Na7Cd2 intermetallic [#164]; r²SCAN+rVV10; net spin moment 0.0 μ_B/atom
scandium vanadium oxide (Sc2VO5) [#1]; DFT-r2SCAN; density 4.17 g/cc; E_hull (compound itself excluded from the hull) 4 meV/atom; crystal binding energy relative to isolated atoms 6.77 eV per atom
praseodymium iridium silicide (Pr2Ir3Si5) [#72]; DFT-r2SCAN; V/N 17 Å3/atom
zircon-type ScAsO4 [#141]; Boltzmann equation in r²SCAN; relative coherence contribution to the lattice thermal conductivity at 300 K (BTE, r2SCAN) 4.85 %; r2SCAN Boltzmann-transport lattice thermal conductivity anisotropy (highest/lowest direction) at 300 K 1.24; smallest eigenvalue of the κ_L tensor at 300 K (r2SCAN-BTE) 9.48 W m⁻¹ K⁻¹; r2SCAN BTE mode-averaged phonon linewidth normalized by frequency at 300 K 1.65 %; average lattice thermal conductivity at 300 K from the Boltzmann transport equation with r2SCAN 10.25 W m⁻¹ K⁻¹; r²SCAN κ_l,avg at T = 300 K and grain size d = 20 nm 5.01 W m⁻¹ K⁻¹
InAlSeS2 [Cmc21]; a calculation of effective masses (r²SCAN on HSE06's structure, without spin-orbit coupling); splitting between the spin-up and spin-down conduction band minima 0.00 eV; energy separation to the next conduction band at the CBM 0.87 eV; smallest separation ΔE_min to the next band for near-edge hole states 0.12 eV; hole effective mass in the lightest direction 1.60 m0; highest hole effective mass in any crystal direction 3.18 m0; magnitude of the exchange splitting of the valence band edge 0.00 eV
In2TeSe2 [#109], temperature: 300; DFT-PBEsol; maximum directional κ_lat at T = 300 K from the phonon BTE with PBEsol force constants 0.60 W m⁻¹ K⁻¹; directionally averaged isotopically pure lattice thermal conductivity κ_lat at 300 K from the Boltzmann transport equation with the PBEsol functional 0.58 W m⁻¹ K⁻¹; 4ph share of the total scattering rate of heat-carrying phonons in a PBEsol phonon BTE calculation at 300 K 30.0 %; MFP above which phonons contribute half of κ_L at 300 K from the Boltzmann transport equation with PBEsol 8.4 nm; PBEsol lattice thermal conductivity κ_a at T = 300 K from the Peierls–Boltzmann equation 0.60 W m⁻¹ K⁻¹; lattice thermal conductivity along the b axis at 300 K from the Boltzmann transport equation with PBEsol 0.60 W m⁻¹ K⁻¹
Th4Ni2C5 [Pmmm]; DFT-r2SCAN; net spin moment 0.0 μ_B/atom
calcium beryllium selenide (CaBe2Se3) [#9], (33-1) facet; DFT-r2SCAN; surface formation energy 0.4 J m-2
AuScS2 [R-3m]; DFT-r2SCAN; lattice contribution to the thermal conductivity at 300 K, maximized over direction (Boltzmann equation, r2SCAN functional) 9.49 W m⁻¹ K⁻¹
CdBi2 intermetallic [#98]; r²SCAN+rVV10; net spin moment 0.0 μ_B/atom
MgSnP2 [I-42d]; derived from AMSET without the carriers' screening of phonons (r²SCAN's bands fitted to HSE06's, with spin-orbit coupling), and from the phonons' Boltzmann equation (r²SCAN+rVV10); maximum n-type thermoelectric figure of merit at 900 K (κ_L scaled from 300 K) 0.488
chromium fluoride (Cr2F5) [#15]; r²SCAN+U; bulk modulus K 48 GPa
Y3As2Te [#71]; r²SCAN+rVV10; G 51 GPa; tensile modulus 127 GPa
strontium germanide (Sr5Ge3) [#140]; DFT-r2SCAN; heat of formation -0.7 eV per atom
Cu2B2SeS3 (11-1) [#5]; DFT-r2SCAN; surface formation energy 0.3 J m-2
mercury gallium selenide (HgGa2Se3) [#12]; DFT-r2SCAN; r2SCAN electronic dielectric constant 7.08
ZnGaAsS [#160]; r²SCANh; theoretical smallest valence-to-conduction band separation at the same k-point 2.05 eV; theoretical band gap in the presence of spin-orbit coupling 1.94 eV; density 4.74 g/cc; E_hull (compound itself excluded from the hull) 40 meV/atom
Ra2CuO2Cl (10-14) [#166]; r²SCAN+U+rVV10; surface formation energy 0.5 J m-2
Ta2GeC (10-10) [#194]; DFT-r2SCAN; surface formation energy 2.0 J m-2
lithium strontium antimonide (LiSrSb) [#62]; r²SCAN's bands fitted to HSE06's (with spin-orbit coupling); E_g used (HSE06+SOC) 0.98 eV
terbium aluminum hydride (TbAlH6) [#148]; DFT-r2SCAN (remark: 4f moments left out); net spin moment 0.0 μ_B/atom
magnesium cadmium telluride (MgCd2Te3) [#44]; r²SCAN+rVV10; density 5.12 g/cc; E_hull (compound itself excluded from the hull) 2 meV/atom; crystal binding energy relative to isolated atoms 2.68 eV per atom
SrAl9ZrO15(BO3) [#176]; DFT-r2SCAN; lattice contribution to the thermal conductivity at 300 K, maximized over direction (Boltzmann equation, r2SCAN functional) 8.55 W m⁻¹ K⁻¹
rock-salt HgS; DFT-r2SCAN; V/N 21 Å3/atom; vs measured: HgS (F-43m): volume = 25.05 Å³/atom (diffraction)
sodium silver palladium selenide (NaAgPdSe2) [#12]; r²SCAN+rVV10; V/N 23 Å3/atom
scandium nickel sulfide (Sc2NiS) [#166]; r²SCAN, from the Fermi surface; ⟨ω_p⟩ 3.09 eV
Ag2HgGeTeSe3 (101) [#1]; r²SCAN+rVV10 (remark: may be polar); surface formation energy 0.4 J m-2
Mn5Si3-type Ti5Si3; DFT-r2SCAN; r2SCAN square-wire resistivity ρ (w = 8 nm, T = 300 K, any SOC correction included) 38.5 uOhm cm; Drude scattering time τ at 300 K 16.2 fs; electrical resistivity due to phonon scattering at 77 K in the Ziman approximation, using r2SCAN with any correction for spin-orbit interaction 4.91 uOhm cm; ħω_p (r²SCAN) 2.56 eV; phonon-limited TCR at 300 K (r2SCAN, including any SOC correction) 0.392 % per K; ratio of worst-direction to best-direction resistivity in r2SCAN, after any SOC correction 2.08
Heusler LiAg2Sn [Fm-3m]; r²SCAN, from the Fermi surface; ⟨ω_p⟩ 7.25 eV
ZnSnF4 [P-1]; r²SCAN+rVV10; heat of formation -2.5 eV per atom
BeGeAs2 (101) [#122]; r²SCAN+rVV10; surface formation energy 1.1 J m-2
ordered HgTe0.5S0.5 (10-14) [#160]; r²SCAN+rVV10; surface formation energy 0.2 J m-2